In6PBi2Sb3 (Cm) by vdW-DF-cx => volume 35 Å³/atom
Nb2AlMo (Fm-3m) by LDA => volume 16 Å³/atom
Al6Si5 (R-3c) by HSE06 => volume 19 Å³/atom
9R-ZnS (R3m) by SOGGA => volume 19 Å³/atom; vs expt.: ZnS (4-layer polytype, P63mc): volume = 19.81 Å³/atom (diffraction)